Compound, Space group, System, lab value, Functional, Result
CsCaBi, P4/nmm, -, -, GGA-PBE, computed energy band gap 1.00 eV
MnFe2Ir2Pt, P4/mmm, -, -, GGA-PBE, computed energy band gap 0.00 eV
K3BP2, P42/mnm, -, -, r2SCAN meta-GGA, net magnetization 0.00 μB/atom
Sc3SnB4, R-3m, treated as non-magnetic, -, GGA-PBE, ρ_calc 4.67 g/cm³; cohesive energy 5.82 eV per atom; electronic density of states at the Fermi level N(EF) 0.49 per eV per atom
Na2ZnCl4, Fd-3m, -, -, r2SCAN meta-GGA, G 12.7 GPa; elastic modulus 33 GPa
TcO(SO4)·H2O, C2/m, -, -, r2SCAN meta-GGA, max. atomic moment 1.10 μ_B; magnetic polarization J 0.00 T; magnetic energy difference ΔE = E_other − EFM (lowest-energy other order) -270 meV per magnetic atom
Ca2TiO4, Fd-3m, -, -, r2SCANh, computed energy band gap 5.42 eV
HfTaO3N, P2_1, -, "Ta0.5Hf0.5N0.5O1.5 (alloy, P21/c): band gap = 2.27 eV (diffuse reflectance)", r2SCAN meta-GGA, computed energy band gap 3.44 eV
Zn2PdO4, Imma, -, -, HSE06 hybrid DFT, computed energy band gap 1.52 eV
CsCuCd3Te4, C222, -, -, r2SCAN+rVV10, net magnetization 0.00 μB/atom
Ca3Zn, Cmcm, -, -, r2SCAN meta-GGA, cell volume per atom 34.4 Å³ per atom
Ag2HgSnS4, I-4, -, "Ag2HgSnS4 (orthorhombic): density = 5.774 g/cm³ (calculated from lattice parameters, X-ray)", GGA-PBE, ρ_calc 5.41 g/cm³; energy relative to the most stable decomposition products -17 meV/atom; cohesive energy 2.82 eV per atom; electronic density of states at the Fermi level N(EF) 0.003 per eV per atom